Computed values

* Y2TeSe (space group R3m): r²SCAN+rVV10 mean atomic volume 26.3 Å³ per atom
* Cu2MgSnSe4 (space group I-4): DFT (r2SCAN) mean atomic volume 24.0 Å³ per atom
* Si24PoSe47 (space group P1): rev-vdW-DF2 mean atomic volume 28.0 Å³ per atom
* CdBi2 (space group Pnnm): r²SCAN+rVV10 mean atomic volume 30.5 Å³ per atom
* Gd3YV4O16 (space group C222): r²SCAN+U mean atomic volume 13.7 Å³ per atom
* BaPtAl6 (space group Imm2): DFT (r2SCAN) mean atomic volume 20.2 Å³ per atom
* YPtIn5 (space group P4/mmm): DFT (r2SCAN) mean atomic volume 23.3 Å³ per atom
* BaSnSi3O9 (space group P-6c2): DFT (r2SCAN) mean atomic volume 13.9 Å³ per atom; vs measured: volume = 13.77 Å³/atom (diffraction)
* Cu20TaO12(AsO4)7 (space group P1): r²SCAN+U mean atomic volume 11.7 Å³ per atom
* nevskite (BiSe): rev-vdW-DF2 mean atomic volume 30.0 Å³ per atom; vs measured: BiSe (Fm-3m): volume = 26.87 Å³/atom (diffraction)
* LiCuIn2Se4 (space group I-4): HSE06+D3 mean atomic volume 24.1 Å³ per atom
* BaIn2 (space group Imma), no spin: DFT (r2SCAN) mean atomic volume 32.6 Å³ per atom
* Sr2FeAlO6 (space group P4/mmm): DFT (r2SCAN) mean atomic volume 10.9 Å³ per atom
* Ag2MgGeO4 (space group I-4): hybrid DFT (HSE06) mean atomic volume 13.9 Å³ per atom
* Y4BiSe2 (space group Cmcm): DFT (r2SCAN) mean atomic volume 27.2 Å³ per atom
* SrRh2Ga2 (space group Fddd): DFT (PBEsol) mean atomic volume 19.9 Å³ per atom
* YMnIr (space group Pnma): r²SCAN+rVV10 mean atomic volume 19.1 Å³ per atom
* Sb2AsSe2 (space group C2/m): r²SCAN+D4 mean atomic volume 26.8 Å³ per atom
* Mo3Se4 (space group R-3): r²SCAN+rVV10 mean atomic volume 21.4 Å³ per atom; vs measured: volume = 21.06 Å³/atom (diffraction)
* La36Mo5SeO72 (space group P-1): DFT (r2SCAN) mean atomic volume 16.0 Å³ per atom
* SbAs2Se6 (space group C2/c): DFT (r2SCAN) mean atomic volume 26.5 Å³ per atom
* Sr2CuGaO3S (space group P4/nmm): DFT (r2SCAN) mean atomic volume 14.7 Å³ per atom
* Zr11VO24 (space group P1): hybrid DFT (HSE06) mean atomic volume 11.6 Å³ per atom
* Ba2ZnN2 (space group I4/mmm): r²SCANh mean atomic volume 22.4 Å³ per atom; vs measured: volume = 22.51 Å³/atom (diffraction)
* La4ZrN4 (space group P-3m1): DFT (r2SCAN) mean atomic volume 18.9 Å³ per atom
* Ag8Ge4TeSe4S7 (space group P1): r²SCANh mean atomic volume 24.1 Å³ per atom
* BiSb2Se4 (space group Cmcm): r²SCAN+rVV10 mean atomic volume 27.3 Å³ per atom
* antiperovskite Mg3AsN (space group Pm-3m): DFT (r2SCAN) mean atomic volume 14.9 Å³ per atom
* Ti5Ga3O (space group P6_3/mcm): DFT (r2SCAN) mean atomic volume 14.4 Å³ per atom
* Sr8Bi5As (space group I-4): r²SCAN+rVV10 mean atomic volume 35.6 Å³ per atom
* CrVO4-type InPO4 (space group Cmcm): DFT (r2SCAN) mean atomic volume 12.1 Å³ per atom; vs measured: volume = 11.75 Å³/atom (diffraction)
* KV3Si2O9 (space group P6_3/mmc): r²SCAN+U mean atomic volume 12.7 Å³ per atom